Simulation summary

Within PBE+D3(BJ), WSe3 (space group P4/ncc) (-1% biaxial strain in the (001) plane) is found to have a hole effective mass (harmonic mean over directions) of 0.825 mₑ, a ΔE vs. the undeformed cell of 2.398 meV per atom and a mean biaxial stress (tension positive) of -1.359 GPa.
Zn3InGaO6 (space group R3m) was studied in PW91, where its hole effective mass (harmonic mean over directions) equals 0.917 mₑ.
Within PET-OMat-S (machine-learned potential), orthorhombic Mn₂Fe₃Pd₇ (space group #69) (remark: not the ground state) is found to have a lowest optical phonon frequency at Γ (imaginary shown as negative) of 64.12 1/cm.
body-centered cubic Ta was studied in SevenNet-0 (machine-learned potential), where its volume equals 18.3 A^3/atom. Measurements on it find a volume of 18.01 Å³/atom (diffraction).
trigonal BeZnSeTe (space group #156) was studied in PET-MAD-S 1.6 (machine-learned potential), where its bulk modulus K equals 56 GPa.
cubic NaSrIn₃P₄ (space group #215) was studied in DFT-PBE (remark: doubtful: the gap is so narrow that the bands may be inverted), where its me* equals 0.04 mₑ.
hexagonal Li₆MgO₄ (space group #186) was studied in rigid-ion Morse (force field), where its lowest optical phonon frequency at Γ (imaginary shown as negative) equals -95.30 1/cm.
trigonal HfTiS₄ (space group #164) was studied in DFT-HSE06, where its theoretical minimum vertical band gap equals 1.274 eV.
hexagonal FeSb (space group #194) was studied in MACE-MPA-0 (machine-learned potential) (remark: without LO-TO splitting), where its highest phonon wavenumber at q = 0 (without LO–TO splitting) equals 203 1/cm.
Within DFT (LDA), orthorhombic Pd₂Au₂In₃Sn (space group #38) is found to have a longest In bond length in the first coordination shell of 3.022 Å.
Within GFN1-xTB (tight binding), fluorite-type CoSi₂ (space group #225) is found to have a volume of 13.7 A^3/atom. As measured, CoSi2 (Fm-3m) has a volume of 12.87 Å³/atom (diffraction).
Within DFT-PBEsol, perovskite ZnGeO₃ (space group #62) is found to have a volume of 9.4 A^3/atom.
Within DFT-r2SCAN, Heusler FeCo₂Ge (space group #225) is found to have a volume of 11.6 A^3/atom.
Within DFT-PBEsol, smithsonite (ZnCO₃) (space group #167) (at 15 GPa) is found to have a me* of 0.74 mₑ.
tetragonal Pb₂HfTiO₆ (space group #99) was studied in mBJ (remark: doubtful), where its me* equals 1.03 mₑ.
rhombohedral YGaN₂ (space group #166) was studied in HSE06@PBE, where its theoretical minimum vertical band gap equals 2.739 eV.
Within DFT-r2SCAN, monoclinic HgCd₃S₄ (space group #6) (at 4.5 GPa) is found to have a me* of 0.13 mₑ.
Within SevenNet-l3i5+D3(BJ) (machine-learned potential), Cu3AsSe3 (space group R3c) is found to have a volume of 18.7 A^3/atom.
Within DFT (LDA), alpha-quartz GeO₂ (space group #152) (ε_biax = +2.4% in the (0001) plane) is found to have a volume of 13.4 A^3/atom. Experimentally, unstrained GeO2 (P3221) has a volume of 13.53 Å³/atom (diffraction).
Within DFT-r2SCAN, orthorhombic Nb₃WO₈ (space group #65) (at 3 GPa) is found to have a volume of 11.5 A^3/atom.
Within DFT-PBE, orthorhombic WMoO₆ (space group #25) is found to have a lowest optical phonon frequency at Γ (imaginary shown as negative) of -307.3 1/cm.
Within HSE06@PBE, Cd8SSe7 (space group Pm) is found to have a theoretical minimum vertical band gap of 1.509 eV.
Within GLLB-SC, rutile SnO2 (space group P42/mnm) (+2% biaxial strain in the (001) plane) is found to have a hole effective mass (harmonic mean over directions) of 1.842 mₑ.
β-LiAl (space group #227) (ε_biax = +1.5% in the (001) plane) was studied in DFT-r2SCAN, where its density of states N(E) averaged over approximately EF ± 0.2 eV equals 0.136 states/eV per atom, its ΔE vs. the undeformed cell equals 1.459 meV per atom and its mean biaxial stress (tension positive) equals 1.084 GPa.